We ran HSE06@PBE on orthorhombic GeS (Pnma) (+1.2% (100) biaxial strain) and found that its calculated smallest direct gap is 2.002 eV. As measured, unstrained GeS (Pnma) has a smallest direct gap of 1.6 eV (single crystal, room-temperature absorption).